DFT results

Formula & Space group & Case & Theory & Remark & Result & experimental value \\
\hline
Sc2AsTe & P63/mmc & -3% biaxial strain in the (0001) plane, other dimensions held & DFT-PBEsol & - & DOS near E$_{F}$ (about ±0.2 eV) 0.484 states/eV per atom; strain energy per atom 23.86 meV atom⁻¹; mean in-plane stress σ$_{∥}$ (positive = tensile) -6.203 GPa & - \\
orthorhombic aluminum orthoniobate & Cmmm, No. 65 & +3% uniaxial strain parallel to [100] & DFT (LDA) & - & V/N 10.3 Å^3/atom & - \\
monoclinic SnSi$_{4}$C & Cm, No. 8 & - & DFT-HSE06 & - & calculated energy gap 0.00 eV & - \\
rhombohedral CoPtGe$_{2}$Si$_{2}$ & R-3m, No. 166 & - & PET-OMat-S (machine-learned potential) & - & bulk modulus 128 GPa & - \\
AgAlTe2 & I-42d & - & SCAN & - & enthalpy of formation -0.39 eV/atom & - \\
orthorhombic Rh$_{6}$Cu$_{3}$Sn$_{2}$Si & Immm, No. 71 & - & DFT-r2SCAN & - & enthalpy of formation -0.44 eV/atom & - \\
trigonal ScIn$_{2}$N$_{3}$ & P3m1, No. 156 & ε$_{biax}$ = +2% in the (0001) plane, all other strains zero & DD-RSH-CAM & - & calculated energy gap 1.35 eV & - \\
inverse Heusler Mn$_{2}$NiGa & F-43m, No. 216 & - & HSEsol & - & magnetic moment per atom 2.25 μB per atom & - \\
hexagonal Mg$_{2}$ZnBN$_{3}$ & P6$_{3}$/mmc, No. 194 & - & GAM & - & calculated smallest direct gap 1.109 eV & - \\
SrPbF6 & R-3 & +2.25% shear strain between [1-100] and [11-20] & DFT-PBEsol & - & lowest q = 0 optical phonon frequency ν$_{opt}$ (minus sign if imaginary) 31.43 1/cm; ⟨ε$_{∞}$⟩ 2.060; static refractive index n(0) averaged over directions 1.435 & - \\
rhombohedral ordered Cd$_{0.8}$Mg$_{0.2}$S$_{0.8}$Se$_{0.2}$ & R3m, No. 160 & under biaxial strain of +2.4% in the (11-20) plane & DSH & - & calculated smallest direct gap 2.112 eV & - \\
PbTiO3 & C2/m & - & DFT-HSE06 & doubtful & calculated smallest direct gap 3.961 eV & - \\
TaMo2 & P4/mmm & - & optB88-vdW & - & DOS near E$_{F}$ (about ±0.4 eV) 0.558 states/eV per atom & - \\
tetragonal Ir$_{2}$PdGa$_{3}$ & P4/mmm, No. 123 & sheared by +4.5% between the [100] and [001] axes & SCAN & - & DOS near E$_{F}$ (about ±0.2 eV) 0.216 states/eV per atom & - \\
cubic VCoSi & F-43m, No. 216 & - & EV93 & - & optical birefringence (extraordinary minus ordinary) 0.000 & - \\
rhombohedral MgSc$_{2}$SnO$_{6}$ & R3, No. 146 & - & SevenNet-0 (machine-learned potential) & - & enthalpy of formation -2.82 eV/atom & - \\
B20 cobalt monosilicide & P2$_{1}$3, No. 198 & - & PET-OMAD-S (machine-learned potential) & without LO-TO splitting & highest phonon wavenumber at q = 0 (without LO–TO splitting) 434 1/cm & highest zone-centre phonon 420 cm⁻¹ (single crystal, infrared reflectivity) \\
cubic ordered Mg$_{0.25}$Zn$_{0.75}$O & P-43m, No. 215 & -4.5% strain along [001], no Poisson relaxation & rigid-ion Morse (force field) & - & strain energy per atom 12.48 meV atom⁻¹; uniaxial stress σ (positive in tension) -7.667 GPa & - \\
orthorhombic HfTa$_{2}$CN$_{2}$ & Immm, No. 71 & - & PET-OMat-S (machine-learned potential) & - & G$_{H}$ 132.5 GPa; isotropic Young's modulus in the Voigt–Reuss–Hill (VRH) scheme 343.9 GPa; ν$_{H}$ 0.297; v$_{L}$ (polycrystal) 5.686 km/s; speed of sound (shear waves, polycrystal) 3.053 km/s; elastic Debye temperature θ$_{D}$ 452.3 K & - \\
LaCuZn2 & R3m & - & DFT-r2SCAN & - & D$_{calc}$ 6.850 g/cm³; mean nearest-neighbour distance 2.640 Å; unit cell dimension a 4.266 Å; unit-cell edge length c 15.38 Å; mean Cu-site bond distance (CN = 10) 2.812 Å & - \\
tetragonal HfTi$_{2}$AlB & P4/mmm, No. 123 & - & HSEsol & - & DOS near E$_{F}$ (about ±0.2 eV) 0.414 states/eV per atom & - \\
CaLaAsTe & R3m & on the lattice of CaLaAsSe & DFT-r2SCAN & - & static relative permittivity 16.4 & - \\
Ti5WC3 & P3m1 & - & r2SCAN+SOC & doubtful & DOS near E$_{F}$ (about ±0.2 eV) 0.710 states/eV per atom & - \\
rhombohedral ordered Mg$_{0.2}$Cd$_{0.4}$Hg$_{0.4}$Te & R3m, No. 160 & under biaxial strain of +1% in the (0001) plane & DFT (LDA) & doubtful: the gap is so narrow that the bands may be crossed or inverted & calculated smallest direct gap 0.086 eV & - \\
AgGeP & R3m & - & SOGGA & - & enthalpy of formation 0.07 eV/atom & - \\
rhombohedral barium bismuth oxide & - & under biaxial strain of +1.5% in the (11-20) plane & DFT-PBEsol & doubtful: the cells may differ in a second way, such as a distortion that only some of them made, so their differences needn't come from the stated change & strain energy per atom 0.363 meV atom⁻¹ & - \\
fcc elemental ruthenium & - & - & DFT-r2SCAN & - & bulk modulus 335 GPa & Ru (P63/mmc): bulk modulus 320.8 GPa (300 K) \\
ZrPd3 & Pm-3m & - & DFT-PBEsol & - & lowest q = 0 optical phonon frequency ν$_{opt}$ (minus sign if imaginary) 142.0 1/cm; electron-phonon coupling parameter 0.092; electron mean free path at room temperature 53.56 nm & - \\
orthorhombic ordered In$_{0.4}$Ga$_{0.6}$P$_{0.4}$As$_{0.6}$ & Imm2, No. 44 & - & HSEsol & - & calculated energy gap 1.19 eV & - \\
cubic AgCdIrH$_{6}$ & F-43m, No. 216 & - & DFT-HSE06 & - & calculated energy gap 3.53 eV & - \\
hexagonal Ti$_{3}$Ir$_{2}$In$_{3}$ & P-62m, No. 189 & - & MS2 & - & V/N 17.4 Å^3/atom & - \\
orthorhombic Ta$_{3}$WCo$_{2}$ & Fmm2, No. 42 & - & OFR2 & - & DOS near E$_{F}$ (about ±0.2 eV) 0.849 states/eV per atom & - \\